Simulation summary

According to MACE-MPA-0 (machine-learned potential), trigonal Na2O [P-3m1] has a formation energy per atom of -1.2 eV per atom. As measured, Na2O (α, cubic) has a formation enthalpy of -418 kJ/mol (298 K).

At the rSCAN level, hexagonal ZnTe [P63/mmc] shows a formation energy per atom of -0.2 eV per atom. When ZnTe (F-43m) is measured, the formation enthalpy is -119 kJ/mol, or -0.618 eV per atom (at 298 K).

At the GGA-PBEsol level, tetragonal CeIrAl4Ge2 [P4/mmm] shows a formation energy per atom of -0.6 eV per atom.

At the HSE level, Rh2CoSe6 [C2/m] (remark: doubtful: it includes the strain energy of another functional's geometry) shows a formation energy per atom of -0.5 eV per atom.

According to vdW-DF-C09, monoclinic Y6Te2S [C2/m] (remark: doubtful: it includes the strain energy of another functional's geometry) has a formation energy per atom of -1.0 eV per atom.

At the SCAN level, hexagonal SnGe2 [P6222] shows a formation energy per atom of 0.3 eV per atom.

According to GAM, monoclinic Cu3AsCl3 [Pm] has a formation energy per atom of -0.3 eV per atom.

At the rev-vdW-DF2 level, rhombohedral ZrOI2 [R3m] shows a formation energy per atom of -2.0 eV per atom.

According to r²SCAN, Ag4InSnSb2 [P-4m2] has a formation energy per atom of 0.2 eV per atom.

According to r2SCAN+D3(BJ), rhombohedral CaNS3 [R-3] has a formation energy per atom of -0.6 eV per atom.

According to HSE, tetragonal Na2ZnSnTe4 [I-4] has a formation energy per atom of -0.6 eV per atom.

According to r2SCAN+SOC, orthorhombic CsInCuSe2 [Cmme] has a formation energy per atom of -0.5 eV per atom.

According to GGA-PBEsol, Cs2RhCl4IBr [I4mm] has a formation energy per atom of -1.2 eV per atom.

At the DFT-LDA level, orthorhombic Rh2Cu3Pt3 [C222] (remark: doubtful: it includes the strain energy of another functional's geometry) shows a formation energy per atom of 0.0 eV per atom.

At the PBEsol+D3(BJ) level, trigonal TlGeS3 [P-31m] shows a formation energy per atom of -0.3 eV per atom.

At the GGA-PBEsol level, monoclinic Ni2Cu4Al7Sn [Pm] shows a formation energy per atom of -0.2 eV per atom.

According to r²SCAN, tetragonal Sc5PdGe4 [P4/mmm] has a formation energy per atom of -0.7 eV per atom.

At the OFR2 level, tetragonal ReFe4Co4Ni [P4mm] (remark: doubtful: it includes the strain energy of another functional's geometry) shows a formation energy per atom of 0.0 eV per atom.

At the GGA-PBEsol level, hexagonal Mn4NiC2As [P-6m2] shows a formation energy per atom of 0.0 eV per atom.

According to r²SCAN, tetragonal RbGaHf2O6 [P4/mmm] has a formation energy per atom of -2.9 eV per atom.

According to GGA-PBEsol, trigonal Sr3PbHf2O9 [P-3m1] has a formation energy per atom of -2.9 eV per atom.

At the vdW-DF-cx level, hexagonal SrCu [P63/mmc] shows a formation energy per atom of 0.0 eV per atom.

At the PET-OMat-S (machine-learned potential) level, monoclinic HfZr3Mo2Si4 [Cm] shows a formation energy per atom of -0.8 eV per atom.

At the r2SCAN+D3(BJ) level, rhombohedral HfSeHBr [R3m] shows a formation energy per atom of -1.4 eV per atom.